Computed values

Q: What does HSE06 give for defect chalcopyrite HgIn2Te4 (space group I-4)?
A: The volume is 36.2 Å3/atom.
When it is measured, the volume is 33.81 Å³/atom (diffraction).

Q: What does r²SCAN+rVV10 give for La4In2O (space group I4/mmm)?
A: The volume is 29.8 Å3/atom.

Task: estimate the r²SCAN+rVV10 result for OsSbTe (space group P-1) (no spin).
Answer: volume 22.3 Å3/atom

Task: estimate the vdW-DF3-opt2 result for La2AsI2 (space group P-3m1).
Answer: volume 35.7 Å3/atom

Task: estimate the r²SCAN+rVV10 result for Pb2BrCl3 (space group C2/m).
Answer: volume 32.4 Å3/atom

Q: What does r²SCAN+rVV10 give for wurtzite InN (space group P63mc)?
A: The volume is 15.5 Å3/atom.
Measurements on it find a volume of 15.39 Å³/atom (diffraction).

Task: estimate the r²SCAN+rVV10 result for Ni2Te (space group Cmcm).
Answer: volume 17.4 Å3/atom

Task: estimate the HSE06+D3 result for BaCdAsF (space group P4/nmm).
Answer: volume 22.3 Å3/atom

Q: What does r2SCAN give for BiScO3 (space group C2/c)?
A: The volume is 13.8 Å3/atom.
In experiments on BiScO3 (C2), the volume is 13.73 Å³/atom (diffraction).

Q: What does r2SCAN give for MgIr3 (space group Imm2)?
A: The volume is 14.4 Å3/atom.

Task: estimate the r2SCAN result for Ca7V3N9 (space group P21/m).
Answer: volume 14.1 Å3/atom

Q: What does r2SCAN give for PbHf24Ge7O64 (space group P-42m)?
A: The volume is 10.9 Å3/atom.